{"compound": "triclinic C₁₁H₁₅ClN₄O₂", "space_group": "No. 2", "method": "HSE06", "calculated bandgap [eV]": 3.09}
{"compound": "tetragonal Au2 Cs5 O1 Rb1", "space_group": "No. 107", "method": "HSE06", "calculated bandgap [eV]": 0.00}
{"compound": "tetragonal Ca1 N1 O2 Pa1", "space_group": "No. 140", "method": "r²SCAN", "calculated bandgap [eV]": 2.02}
{"compound": "orthorhombic Al1 Cr1 Mg1 S4", "space_group": "No. 74", "method": "HSE06", "calculated bandgap [eV]": 2.79}
{"compound": "HoCrO3", "space_group": "Pnma", "observed": "optical gap 3.29 eV (from a Tauc plot for direct transitions, at an unstated temperature, by diffuse reflectance, on a powder)", "method": "HSE06", "remark": "4f levels left out", "calculated bandgap [eV]": 4.43}
{"compound": "orthorhombic Mg1 O4 Se1", "space_group": "No. 63", "method": "GW (G₀W₀@r2SCAN)", "calculated bandgap [eV]": 6.87}
{"compound": "orthorhombic Sn1 Ti2 Y1", "space_group": "No. 63", "method": "r²SCAN", "calculated bandgap [eV]": 0.00}
{"compound": "orthorhombic P2 Rb1 S6 Sc1", "space_group": "No. 43", "method": "HSE06", "calculated bandgap [eV]": 3.66}
{"compound": "monoclinic Ca2 O6 Sr1 Te1", "space_group": "No. 14", "method": "HSE06", "calculated bandgap [eV]": 5.14}
{"compound": "trigonal F6 Fe1 K1 Pd1", "space_group": "No. 149", "method": "r2SCAN+U", "calculated bandgap [eV]": 2.37}
{"compound": "orthorhombic Mg1 Nb2 O12 Pb4 Ti1", "space_group": "No. 25", "method": "HSE06", "calculated bandgap [eV]": 3.65}
{"compound": "tetragonal Al3 Cu12 Zn1", "space_group": "No. 123", "method": "r²SCAN", "calculated bandgap [eV]": 0.00}
{"compound": "triclinic Bi2 In1 Mn1 O6", "space_group": "No. 1", "method": "HSE06", "calculated bandgap [eV]": 2.51}
{"compound": "hexagonal Au1 C2 Sc3", "space_group": "No. 194", "method": "r²SCAN", "calculated bandgap [eV]": 0.09}
{"compound": "Cu2NiTe3", "space_group": "P21/m", "method": "HSE06", "calculated bandgap [eV]": 0.00}
{"compound": "monoclinic Ag1 O5 Pa1 Si1", "space_group": "No. 15", "method": "HSE06", "calculated bandgap [eV]": 4.51}
{"compound": "RuO2F2", "space_group": "P41212", "method": "HSE06", "calculated bandgap [eV]": 0.00}
{"compound": "monoclinic ordered K₁.₅Na₀.₅TcO₄", "space_group": "No. 12", "method": "HSE06", "calculated bandgap [eV]": 1.57}
{"compound": "monoclinic Ag2 O4 Ru1", "space_group": "No. 12", "method": "HSE06", "calculated bandgap [eV]": 0.44}
{"compound": "orthorhombic Ag5 Pt1 Zn6", "space_group": "No. 71", "method": "r²SCAN", "calculated bandgap [eV]": 0.00}
{"compound": "Tl2H2Se", "space_group": "C2/m", "method": "HSE06", "calculated bandgap [eV]": 1.29}
{"compound": "trigonal Cl6 Cs1 Pb1 Y1", "space_group": "No. 149", "method": "HSE06", "calculated bandgap [eV]": 5.57}
{"compound": "Ca4Pt4Si3", "space_group": "C2/c", "method": "r²SCAN", "calculated bandgap [eV]": 0.00}
{"compound": "trigonal Cs1 F6 Pb1 Sc1", "space_group": "No. 149", "method": "HSE06", "calculated bandgap [eV]": 6.15}
{"compound": "tetragonal Ge2 La1 O8 Pa1", "space_group": "No. 119", "method": "HSE06", "calculated bandgap [eV]": 4.60}
{"compound": "triclinic F1 Pt1 Se2", "space_group": "No. 2", "method": "HSE06", "calculated bandgap [eV]": 0.70}
{"compound": "orthorhombic Ba3 Pt3 Sn1", "space_group": "No. 63", "method": "r²SCAN", "calculated bandgap [eV]": 0.00}
{"compound": "rhombohedral Ba2 Br6 Na1 Tl1", "space_group": "No. 146", "method": "HSE06", "calculated bandgap [eV]": 4.90}
{"compound": "tetragonal Mg1 Rb2 S4 Sn1", "space_group": "No. 82", "method": "HSE06", "calculated bandgap [eV]": 3.58}
{"compound": "cubic Bi1 O8 Sr6", "space_group": "No. 225", "method": "HSE06", "calculated bandgap [eV]": 0.00}
{"compound": "Bi2CdS4", "space_group": "C2/m", "method": "HSE06", "calculated bandgap [eV]": 1.98}
{"compound": "monoclinic F8 Pb2 Tc1", "space_group": "No. 12", "method": "HSE06", "calculated bandgap [eV]": 4.20}